Simulation summary

| Crystal | Symmetry | Case | observed | Method | Calculated E_g [eV] |
|---|---|---|---|---|---|
| TiTaSb | I4/mmm | - | - | PBEsol | 0.00 |
| (010) ordered In0.5Ga1.5NSb surface | Cm | 5.7 Å film | - | r2SCAN+SOC | 0.87 |
| (11-20) Ta3TiC4 surface | R-3m | 6.2 Å film | - | r2SCAN+SOC | 0.00 |
| (100) Nb6MoRu surface | I4/mmm | 9.1 Å film | - | HSE06 | 0.00 |
| Co2Pt2Ni3 | C2/m | (100) surface, 12.0 Å film | - | HSE06 | 0.00 |
| UCu2Si2 | I4/mmm | (100) surface, 7.8 Å film | bulk UCu2Si2 (I4/mmm): band gap = 0 eV (a metal, no gap) | r2SCAN | 0.00 |
| (11-20) MgGa surface | P-6m2 | 9.5 Å film | - | HSE12 | 0.00 |
| SmSeO3Cl | Pnma | - | - | HISS | 5.08 |
| (001) LuAlO3 surface | Pnma | 5.1 Å film | - | PBEsol | 3.49 |
| Mg2InBi | Pmmn | - | - | HSE06 | 0.00 |
| Mg2IrZn2 | C2/c | (001) surface, 13.2 Å film | - | r2SCAN | 0.00 |
| (10-10) TaAu5 surface | P-62m | 17.1 Å film | - | optB88-vdW | 0.00 |
| Cu4Hg2Si2Te7S | P1 | - | - | HSE06 | 1.11 |
| CoPt2Ni2Si4 | P3m1 | (11-20) surface, 7.8 Å film | - | HISS | 0.00 |
| Co4PdNi | P3m1 | - | - | SOGGA | 0.00 |
| Ag12InSn2 | I4/m | - | - | SCAN+rVV10 | 0.00 |